monoclinic NaSbS2: calculated and measured properties

Band gap. Experiment gives 1.73 eV (optical gap, at room temperature, by diffuse reflectance, on a powder). Calculations give 0.60 eV with vdW-DF3-opt2, 1.36 eV with LAK, on the r²SCAN structure, 0.14 eV with DFT (LDA), 0.91 eV with PBEsol+D3, 1.20 eV with DFT (r2SCAN), 1.77 eV with HISS, 1.26 eV with BLYP, 1.55 eV with hybrid DFT (HSE06), 1.60 eV with HSE06, corrected for spin-orbit coupling, 1.00 eV with r²SCAN+rVV10, corrected for spin-orbit coupling, 0.47 eV with DFT-PBEsol, 1.99 eV with G0W0@r²SCAN, on the r²SCAN structure, 1.86 eV with mTASK, on the r²SCAN structure and 2.31 eV with PBE0.